{"formula": "Co5Si", "sg": "P4/mmm", "xc": "PET-OMat-S (machine-learned potential)", "heat of formation [eV/atom]": -0.14}
{"formula": "Cu2Sb-type MnAlGe", "xc": "PBEsol+DMFT", "largest local d moment surviving at long times in the paramagnet [μ_B]": 1.797, "largest equal-time local magnetic moment of any d shell [μ_B]": 2.484}
{"formula": "BiGaO3", "sg": "Pmc21", "case": "(010) surface, 17.6 Å film", "xc": "HISS", "calculated energy gap [eV]": 2.85}
{"formula": "Cd4HgS4Se", "sg": "Cm", "case": "(010) surface, 8.3 Å film", "xc": "HSE06", "ionisation energy [eV]": 6.41}
{"formula": "UPb2", "sg": "Cmmm", "case": "(100) surface, 4.5 Å film", "xc": "PBEsol", "work function φ [eV]": 3.94}
{"formula": "RhAl3", "sg": "P6_3/mmc", "case": "(0001) surface, 11.6 Å film", "xc": "r²SCAN+rVV10", "near-Fermi-level density of states (DOS, window half-width ≈ 0.2 eV) [states/eV per atom]": 0.509}
{"formula": "Ir3Rh", "sg": "P4/mmm", "case": "neutral missing Ir atom (next to 12 Ir), 32-atom cell, Ir-rich", "xc": "PBEsol", "ΔE_f [eV]": 1.94}
{"formula": "Cs2MgBr4", "sg": "I4/mmm", "xc": "PBEsol", "static dielectric constant ε_0": 7.6}
{"formula": "Hf2NiSi2", "sg": "C2/m", "xc": "PBEsol", "average volume per atom [A^3/atom]": 15.3}
{"formula": "SiP", "sg": "R-3m", "xc": "vdW-DF2", "average volume per atom [A^3/atom]": 22.5, "lab value": "SiP (Cmc21): volume 20.64 Å³/atom (293 K, diffraction)"}
{"formula": "ZnAl2O4 spinel", "sg": "Fd-3m", "case": "Pt atom occupying a Zn lattice site, 1 in 4", "xc": "r²SCAN+rVV10", "remark": "doubtful", "calculated widest band gap in the vicinity of the Fermi level [eV]": 0.864}
{"formula": "Ir8Pt", "sg": "I4/mmm", "case": "(1 0 0) surface, 8.1 Å film", "xc": "SevenNet-l3i5 (machine-learned potential)", "surface energy σ [J m⁻²]": 2.44}
{"formula": "BaSrSn2F12", "sg": "R-3m", "xc": "WC", "remark": "doubtful", "hole effective mass m_h* harmonically averaged over directions [m_0]": 3.284}
{"formula": "YS2", "sg": "P2_1/c", "case": "(0 0 1) surface, 11.6 Å film", "xc": "r²SCAN", "conduction band minimum below the vacuum level [eV]": 3.97}
{"formula": "LaYAuSi3", "sg": "Fmmm", "case": "neutral native Si interstitial, 24-atom cell, from the pure elements", "xc": "PBEsol", "ΔE_f [eV]": 2.15}
{"formula": "UB2C", "sg": "R-3m", "case": "S atom occupying a C lattice site, 1 in 6", "xc": "r²SCAN+SOC", "near-Fermi-level density of states (DOS, window half-width ≈ 0.4 eV) [states/eV per atom]": 0.632, "total spin moment per cell [μ_B]": 10.1, "max. atomic spin moment m_s [μ_B]": 1.898, "largest orbital moment magnitude on any atom [μ_B]": 1.310}
{"formula": "Ag4GeSb3Te8", "sg": "R-3m", "case": "Se atom occupying a Te lattice site (next to 3 Ag and 3 Sb), 12.5% Se", "xc": "LDA", "near-Fermi-level density of states (DOS, window half-width ≈ 0.4 eV) [states/eV per atom]": 0.308}
{"formula": "Pd6BC", "sg": "P312", "xc": "PET-OMAD-S (machine-learned potential)", "Voigt–Reuss–Hill shear modulus [GPa]": 59.00, "Young's modulus (Voigt–Reuss–Hill average) [GPa]": 161.2, "maximum phonon frequency at Γ (simulation cell) [1/cm]": 564.6, "mixing energy relative to Pd3B and Pd3C in the P6322 structure [meV/atom]": 0.026, "Hill-averaged Poisson ratio": 0.366, "longitudinal wave speed c_L in a polycrystal [km s⁻¹]": 5.111}
{"formula": "Au2Al", "sg": "Pnma", "case": "(0 0 1) surface, 13.3 Å film", "xc": "r²SCAN", "surface energy σ [J m⁻²]": 1.16}
{"formula": "vacancy-ordered double perovskite Rb2TiBr6", "xc": "HSE06", "lattice parameter a [Å]": 10.68, "ρ_calc [g/cm^3]": 3.805, "mean NN distance [Å]": 2.789, "average distance from Br to the nearest atom [Å]": 2.506, "lab value": "a = 10.46 Å (K2PtCl6 type, X-ray powder diffraction)"}
{"formula": "Mg3Ge2", "sg": "P4_32_12", "case": "(1 0 0) surface, 10.6 Å film", "xc": "LDA", "remark": "doubtful: it includes the strain energy of another functional's geometry", "surface energy σ [J m⁻²]": 0.74}
{"formula": "TlCrF6", "sg": "R-3", "case": "neutral Xe in an interstitial position, 32-atom cell, from the pure elements", "xc": "r²SCAN", "ΔE_f [eV]": 3.98}
{"formula": "TiVO4", "sg": "Pmc2_1", "case": "neutral missing Ti atom, 24-atom cell", "xc": "r²SCAN", "average outward relaxation of the first-neighbor shell around the defect [Å]": 0.239, "max. displacement of host atoms [Å]": 0.664}
{"formula": "HfPd9Sn2", "sg": "P4/mmm", "case": "neutral missing Pd atom (site 3 of 4), 24-atom cell", "xc": "LDA", "near-Fermi-level density of states (DOS, window half-width ≈ 0.4 eV) [states/eV per atom]": 0.274}
{"formula": "Rh2AgZn3", "sg": "Cmmm", "xc": "PBEsol", "near-Fermi-level density of states (DOS, window half-width ≈ 0.2 eV) [states/eV per atom]": 0.163, "Voigt–Reuss–Hill shear modulus [GPa]": 72.20, "Young's modulus (Voigt–Reuss–Hill average) [GPa]": 189.8, "Hill-averaged Poisson ratio": 0.314, "longitudinal wave speed c_L in a polycrystal [km s⁻¹]": 5.082, "polycrystalline shear wave velocity [km s⁻¹]": 2.646}
{"formula": "Ca2Cu4Si3P", "sg": "P4mm", "xc": "r²SCAN", "lattice parameter a [Å]": 4.004, "c-axis length [Å]": 9.876}
{"formula": "BaMo3Se3", "sg": "P6_3/m", "case": "(0001) surface, 11.2 Å film", "xc": "HSE06", "calculated energy gap [eV]": 0.00}
{"formula": "Sr2Ag3In6", "sg": "P-62m", "case": "(10-10) surface, 7.3 Å film", "xc": "AM05", "remark": "doubtful", "near-Fermi-level density of states (DOS, window half-width ≈ 0.2 eV) [states/eV per atom]": 0.382}
{"formula": "B3P2As", "sg": "P3m1", "xc": "GW (G0W0@HSE06)", "calculated widest band gap in the vicinity of the Fermi level [eV]": 1.848, "calculated HOMO-LUMO gap [eV]": 1.848}
{"formula": "RhCo3Pt2", "sg": "P-3m1", "case": "(10-10) surface, 9.2 Å film", "xc": "r²SCAN", "mean NN distance [Å]": 2.517, "extent of the slab's atomic coordinates along the surface normal [Å]": 8.400, "shortest interatomic distance [Å]": 2.394}
{"formula": "Ti2In3", "sg": "P4/m", "case": "(1 1 0) surface, 9.5 Å film", "xc": "r²SCAN", "mean NN distance [Å]": 2.875, "extent of the slab's atomic coordinates along the surface normal [Å]": 9.745, "shortest interatomic distance [Å]": 2.760}
{"formula": "Zn2SeTe", "sg": "P3m1", "case": "Br atom occupying a Te lattice site (site 4 of 4), 1 in 12", "xc": "r²SCAN", "remark": "doubtful", "energy of substitution [eV]": 0.94}